DFT results

compound, symmetry, case, theory, remark, result, measured
Ti-Mn-Al-Ga compound Ti4Mn16AlGa3, P-43m, -, PET-OMat-S (machine-learned potential), -, K0 181 GPa, -
tantalum gallium carbide (Ta4Ga2C), -, "(100) surface slab, ca. 7 Å thick, in the ordered crystal's own setting, outermost Ta sites occupied by Zr", GGA-PBEsol, -, calculated band gap Eg 0.00 eV, -
barium iridium gold germanide (Ba2IrAuGe), P4/nmm, "(1 1 0) surface, 4.3 Å thin film", GGA-PBEsol, doubtful, electron work function 3.02 eV, -
Ba4Al5, P63/mmc, "Cs substituting for Ba (10-fold site), 1 in 16", r2SCAN+D4, "doubtful: the moment doesn't fit the electron count, so bands are partly filled on this k-mesh", total spin moment per cell 2.415 Bohr magnetons; highest spin magnetic moment among all atomic sites 0.099 Bohr magnetons, -
rubidium sodium cadmium oxide (RbNaCdO2), C2/c, "(0 0 1) surface, 4.8 Å thin film", DFT-LDA, -, VBM depth below vacuum 3.12 eV, -
strontium gold phosphide (Sr8AuP5), I-4, "neutral missing Sr atom (site 1 of 2), simulation box of 28 atoms", MS1, -, total spin moment per cell 2 Bohr magnetons; highest spin magnetic moment among all atomic sites 0.244 Bohr magnetons, -
nickel bismuth oxide (NiBiO4), I4_1md, "(1 1 0) surface, 4.7 Å thin film", GGA-PBEsol, -, highest spin magnetic moment among all atomic sites 0.629 Bohr magnetons, -
Nb2RhAl3, P63/mmc, "neutral Rh vacancy, 36-atom cell, from the pure elements", MACE-MPA-0 (machine-learned potential), -, formation enthalpy 2.76 eV, -
CuIn2AsTe2(1 0 0) surface, I-4m2, 8.7 Å thin film, HSE12, -, VBM depth below vacuum 4.98 eV, -
AuCu2GeTe4, I-42m, -, GGA-PBEsol, -, N(E) within ~0.4 eV of EF 0.410 states/eV per atom, -
barium tin copper selenide (BaSnCuSe3), -, "(001) surface slab, thickness ≈ 9 Å, indices referred to the ordered cell", N12-SX, -, N(E) within ~0.2 eV of EF 0.346 states/eV per atom, -
Sc4Hf4CoIr3Cu4, P-43m, -, GGA-PBEsol, -, enthalpy of formation -0.55 eV atom⁻¹, -
magnesium mercury sulfide (MgHgS2), Cm, "(0 1 0) surface, 10.3 Å thin film", SCAN+rVV10, -, electron affinity (EA) 4.28 eV, -
strontium calcium copper phosphide (SrCaCu2P2), P-3m1, "(11-20) surface, 6.0 Å thin film", HISS, -, calculated band gap Eg 1.38 eV, -
ZrTiAs2Te2, Imm2, "neutral Ti vacancy, 30-atom cell", r²SCAN, -, mean radial displacement of the defect's first coordination shell (positive outward) 0.008 angstrom; greatest distance moved by any host atom 0.110 angstrom, -
AlSbO4, Pnc2, -, GGA-PBEsol, -, conduction-band effective mass 0.29 m_0, -
chromium(III) nitride, I4/mmm, "H on the N site, on 1 of 16 sublattice sites", rVV10, -, N(E) within ~0.4 eV of EF 0.438 states/eV per atom; total spin moment per cell 0.001 Bohr magnetons; highest spin magnetic moment among all atomic sites 2.308 Bohr magnetons, -
Sr-Ca-Mg compound SrCa4Mg, P4/mmm, "(1 0 1) surface, 11.6 Å thin film", GGA-PBEsol, -, electron work function 2.80 eV, -
1T-tantalum disulphide, -, "Pb on the Ta site, on 1 of 18 sublattice sites", r2SCAN+D3(BJ), -, substitution energy 3.76 eV, -
Hf5Nb3CN7, Pm, "neutral missing Nb atom (site 2 of 3), 32-atom host supercell, chemical potentials taken from the elemental phases", DFT-LDA, doubtful: it includes the strain energy of another functional's geometry, formation enthalpy 2.81 eV, -
CdHgSSe(11-20) surface, P3m1, 6.4 Å thin film, HSE, -, VBM depth below vacuum 6.32 eV, -
BaH4O3, Pmc2_1, "neutral missing H atom (site 3 of 3), 32-atom host supercell, chemical potentials taken from the elemental phases", DFT-LDA, doubtful: it includes the strain energy of another functional's geometry, formation enthalpy 3.50 eV, -
TiMnPtAl, F-43m, "(110) surface, 8.5 Å film", GGA-PBEsol, -, highest spin magnetic moment among all atomic sites 3.361 Bohr magnetons, -
Rh-Pt-Bi compound RhPt2Bi4, -, "(001) surface slab, thickness ≈ 12 Å, indices referred to the ordered cell", GGA-PBEsol, -, N(E) within ~0.2 eV of EF 0.587 states/eV per atom, -
BaSrAu2Sn2, Imm2, -, vdW-DF2, -, calculated band gap Eg 0.00 eV, -
barium trisulfide, P2_12_12, "K on the Ba site (10-fold site), on 1 of 8 sublattice sites", HSE, -, calculated maximum gap around the Fermi energy 1.801 eV; calculated energy gap between occupied and unoccupied states 0.000 eV, "BaS3 (P-421m): band gap = 2.51 eV (nanostructure, diffuse reflectance)"
Eu-Ca-Sn-Pb compound Eu2Ca4Sn5Pb3, C2, -, GGA-PBEsol, -, net magnetic moment μ 0.99 μB/atom, -
Rh5GaS8, I-4m2, "neutral Rh vacancy (6-fold site), 28-atom cell", r²SCAN, -, mean radial displacement of the defect's first coordination shell (positive outward) 0.036 angstrom; greatest distance moved by any host atom 0.201 angstrom, -
rubidium manganese selenide (RbMnSe2), I-4m2, -, GGA-PBEsol, -, unit cell dimension a 3.936 angstrom; c 13.86 angstrom, -
Ruddlesden–Popper Sr3Ti2O7, -, "Bi on the Sr site (12-fold site), on 1 of 6 sublattice sites", r²SCAN, "doubtful: the moment doesn't fit the electron count, so bands are partly filled on this k-mesh", calculated maximum gap around the Fermi energy 2.696 eV; calculated energy gap between occupied and unoccupied states 0.000 eV, "undoped Sr3Ti2O7 (layered perovskite, I4/mmm): band gap = 3.2 eV"
Ta-Ni-Ga compound TaNiGa, I4mm, "(1 0 0) surface, 11.4 Å thin film", r2SCAN-L, doubtful: it includes the strain energy of another functional's geometry, γ_surf 2.36 J/m2, -
Li-Mg-Pd-Sn compound LiMgPdSn, F-43m, "(1 1 0) surface, 6.8 Å thin film", r²SCAN, -, average nearest-neighbor distance ⟨dNN⟩ 2.711 angstrom; film thickness (nucleus to nucleus) 5.762 angstrom; minimum nearest-neighbour distance 2.645 angstrom, -